Computed values

crystal; space group; case; experiment; theory; remark; volume [Å³/atom]
Mg4Zn3O7; Imm2; +1% biaxial strain in the (010) plane; -; MACE-MPA-0+D3(BJ) (machine-learned potential); -; 9.7
Ga2InN3; Cm; ordered, space group Cm, 50% unlike pairs; -; DFT-PBEsol; -; 12.7
GeN4SnZn2; Pc; under 5 GPa; -; DFT-PBE; -; 12.4
gaspéite (CNiO3); -; -; volume = 8.98 Å³/atom (diffraction); DFT-PBE; not the ground state; 9.2
BiGaGeSe4; I-4m2; under 2 GPa; -; DFT-PBE; -; 24.5
Hf3N6NbTi2; Amm2; +4.5% uniaxial deformation along [100]; -; optB88-vdW; -; 11.3
CrHfMo2; P2/m; -; -; SevenNet-0 (machine-learned potential); doubtful: it relaxed to a cell whose proportions differ from the given one's by over 8%; 16.4
beta-tridymite O2Si; -; -; volume = 15.23 Å³/atom (diffraction); DFT-PBEsol; -; 17.1
C2GaV; Cm; -; -; DFT-PBEsol; -; 11.8
Mo5Ag; P2/m; -1% uniaxial strain along [001]; -; MACE-MPA-0 (machine-learned potential); -; 16.0
ordered Sb2S1.5Te1.5; C2/m; (001) in-plane biaxial strain of +2%; -; PBE+D3(BJ); -; 28.9
ZrS2; Fm-3m; -; -; GFN1-xTB (tight binding); -; 20.4